First-principles data

GGA-PBEsol predicts that HfRu2Cd in No. 123 has a magnetic moment of 0.1 μB/atom.
r2SCAN-L predicts that 1T-VS2 has a magnetic moment of 0.3 μB/atom.
LDA predicts that FeIr3 in P4/mmm (+3.6% biaxial strain in the (110) plane) has a magnetic moment of 0.0 μB/atom.
optB86b-vdW gives TiAg in No. 221 a magnetic moment of 0.5 μB/atom.
r²SCAN gives CoAlGe in No. 129 ((110) biaxial strain, ε∥ = +2%, ε⊥ = 0) a magnetic moment of 0.2 μB/atom.
optB86b-vdW gives Fe5NiGa2 in No. 139 a magnetic moment of 1.5 μB/atom.
r²SCAN gives Lu2Mn3NiSn4 in No. 21 a magnetic moment of 1.2 μB/atom.
r²SCAN gives L12 VPd3 (remark: not the ground state; doubtful) a magnetic moment of 0.3 μB/atom.
r²SCAN predicts that CmCo2 in Fd-3m (on the lattice of CmPt2) has a magnetic moment of 3.3 μB/atom.
GGA-PBEsol gives Ti4TaCo5 in No. 123 a magnetic moment of 0.2 μB/atom.
LDA predicts that CoInO4 in P21/c has a magnetic moment of 0.3 μB/atom.
GGA-PBEsol predicts that FeRuPt2 in No. 123 has a magnetic moment of 0.9 μB/atom.
LDA gives MnGaGe in No. 129 (under +2.25% shear between [110] and [001]) a magnetic moment of 0.7 μB/atom. Experimentally, unstrained MnGaGe (P4/nmm) has a saturation moment per atom of 0.5533 μB (4.2 K, saturation magnetization).
BLYP gives Ca2Co3Au in No. 166 a magnetic moment of 0.6 μB/atom.
r2SCAN+rVV10 predicts that V3Mn6Zn2Cd in No. 65 (remark: doubtful) has a magnetic moment of 1.1 μB/atom.
r2SCAN+rVV10 gives Co4N in No. 221 (+2.4% equibiaxial strain in (001)) a magnetic moment of 1.4 μB/atom.
PBEsol+SOC predicts that ZrTaFeAl3 in R3m has a magnetic moment of 0.3 μB/atom.
MS0 gives Nb2Co3Ni3 in C222 a magnetic moment of 0.4 μB/atom.
rMS-RPBEl gives β-NiMn (+4.5% strain along [001], no Poisson relaxation) a magnetic moment of 2.4 μB/atom.
r²SCAN gives MnNi5Sn2N2 in No. 139 a magnetic moment of 0.3 μB/atom.
vdW-DF-cx gives Mo3Co2Ni in P-6m2 (on the lattice of Mo3Ru2Ni) (remark: doubtful) a magnetic moment of 0.2 μB/atom.
HSE06 gives MnGa4 in No. 229 (+2% equibiaxial strain in (111)) a magnetic moment of 0.0 μB/atom.
MGGAC gives Ti2PdCu in No. 123 (lattice parameters set to Sc2PdCu values) a magnetic moment of 0.6 μB/atom.
GGA-PBEsol gives GdSiO in No. 12 (under uniaxial strain of -2% in the [11-20] direction) a magnetic moment of 0.0 μB/atom.
LDA gives PtNi in No. 166 (+1% equibiaxial strain in (11-20)) a magnetic moment of 0.5 μB/atom. When unstrained Ni0.5Pt0.5 (alloy, Fm-3m) is measured, the saturation moment per atom is 0.22 μB (average moment per atom).
r²SCAN predicts that Co4Al3Ge in No. 123 (-3% equibiaxial strain in (001)) has a magnetic moment of 0.2 μB/atom.
MS0 predicts that Ca3FeNb2O9 in No. 164 has a magnetic moment of 0.1 μB/atom.
GGA-PBEsol gives Nb3Co2Al3 in P-62m a magnetic moment of 0.2 μB/atom.
LDA gives Na2MoBr6 in No. 148 a magnetic moment of 0.2 μB/atom.
LDA+U gives HfVSi2O7 in No. 5 (P = 3 GPa) a magnetic moment of 0.3 μB/atom.
vdW-DF-cx gives MnAu5 in No. 189 a magnetic moment of 0.7 μB/atom.
TM gives LaCoZn in No. 187 (lattice parameters set to LaIrZn values) a magnetic moment of 0.2 μB/atom.